DFT results

DFT-r2SCAN run on HfZr4O10 [R-3m], at 15 GPa finished: electron effective mass m* = 0.86 m_0
DFT-PBE run on HfBiCl, freestanding sheet finished: theoretical bandgap = 0.00 eV
SevenNet-l3i5 (machine-learned potential) run on cubic antimony tetroxide [Fm3̄m, cubic] finished: volume = 12.3 Å3/atom; vs experimental value: SbO2 (Pna21): volume = 12.81 Å³/atom (diffraction)
PET-OMat-S (machine-learned potential) run on rhombohedral Gd₂SeP [R3̄m, rhombohedral], +1% biaxial strain in the (0001) plane finished: energy difference ΔE with respect to the unstrained lattice = 1.770 meV atom⁻¹, mean in-plane normal stress in the tension-positive convention = 1.160 GPa
DFT-PBEsol run on monoclinic IrCoSi₂ [P2₁, monoclinic], +2.4% uniaxial strain along [001], other dimensions held finished: average nearest-neighbor distance = 2.375 Å, shortest center-to-vertex distance in the Ir coordination polyhedron = 2.399 Å, longest Ir–X distance (X = first-shell neighbor) = 2.889 Å
DFT (LDA) run on PtNiCu2 [R-3m] finished: ⟨v_F⟩ = 4.334 10⁵ m/s
rVV10 run on orthorhombic Ba₃Al₂Pb₂ [Immm, orthorhombic] finished: DOS within ~0.2 eV of E_F = 0.387 states/eV per atom
GW (G0W0 from PBE) run on trigonal GaAlN₂ [P3m1, trigonal], -1% biaxial strain in the (11-20) plane finished: theoretical minimum vertical band gap = 4.391 eV
GW (G0W0 from PBEsol) run on rhombohedral SnSi₅C₆ [R3, rhombohedral], -2.25% uniaxial strain along [1-100] finished: theoretical minimum vertical band gap = 3.222 eV
DFT-r2SCAN run on rhombohedral Ni₃CuAl₄ [R3̄m, rhombohedral], -1% biaxial strain in the (0001) plane finished: DOS within ~0.2 eV of E_F = 0.322 states/eV per atom
DFT (LDA) run on orthorhombic HfSnGe₂O₈ [Cmm2, orthorhombic], +2.4% biaxial strain in the (010) plane, other dimensions held finished: directional harmonic mean hole mass ⟨1/m_h*⟩⁻¹ = 1.690 m_0
DFT-PBEsol run on CuAuO2 [R-3m], at 6 GPa finished: volume = 11.3 Å3/atom
DFT-r2SCAN run on wurtzite mercury sulfide (remark: doubtful) finished: volume = 26.2 Å3/atom; vs experimental value: HgS (F-43m): volume = 25.05 Å³/atom (diffraction)
r2SCAN+D3(BJ)-ATM run on monoclinic Ru₂Cl₃Br₃ [Pm, monoclinic], +1% biaxial strain in the (001) plane, other dimensions held finished: theoretical bandgap = 0.00 eV
DFT-PBEsol run on trigonal InGaBSb₃ [P3m1, trigonal] finished: ΔE_f = 0.27 eV per atom
PBE+U run on tetragonal Li₃Ni₄O₄F₃ [I4/mmm, tetragonal] finished: volume = 9.0 Å3/atom
DFT (LDA) run on tetragonal lanthanum copper oxyselenide [P4/nmm, tetragonal], +3% biaxial strain in the (001) plane finished: theoretical minimum vertical band gap = 1.333 eV; vs experimental value: unstrained LaCuOSe (P4/nmm): band gap = 2.8 eV (powder, diffuse reflectance absorption edge)
DFT (LDA) run on rhombohedral Li₂TaNbO₆ [R3̄, rhombohedral] finished: ΔE_f = -3.14 eV per atom
PBE+D3(BJ) run on rhombohedral LiAgF₂ [R3̄m, rhombohedral] (remark: doubtful: it includes the strain energy of another functional's geometry) finished: ΔE_f = -1.97 eV per atom
rev-vdW-DF2 run on monoclinic tellurium [C2/m, monoclinic], at 0.5 GPa (remark: doubtful: it relaxed to a cell whose proportions differ from the given one's by over 8%) finished: volume = 33.1 Å3/atom; vs experimental value: Te (P3121) at ambient pressure: volume = 34.00 Å³/atom (diffraction)
DFT-PBEsol run on TaSi2CGe2 [P3m1] (remark: doubtful: the cell's symmetry or starting geometry may have kept it from a lower structure) finished: cell parameter a = 3.080 Å, c-axis lattice parameter = 11.23 Å, D_calc = 7.096 g/cm3, average nearest-neighbor distance = 2.187 Å, shortest center-to-vertex distance in the Ge coordination polyhedron = 2.396 Å, longest Ge–X distance (X = first-shell neighbor) = 2.684 Å
rev-vdW-DF2 run on trigonal Mg₃SSeTe [P3m1, trigonal] finished: directional harmonic mean hole mass ⟨1/m_h*⟩⁻¹ = 0.467 m_0
DFT-PBE run on tetragonal ScZnInC₂ [P4̄m2, tetragonal] finished: cell parameter a = 3.815 Å, c-axis lattice parameter = 5.363 Å, D_calc = 5.302 g/cm3, average nearest-neighbor distance = 2.269 Å
DFT (LDA) run on cubic LiMn₂Te₄ [Fd3̄m, cubic] finished: magnetic moment per atom = 0.96 μB/atom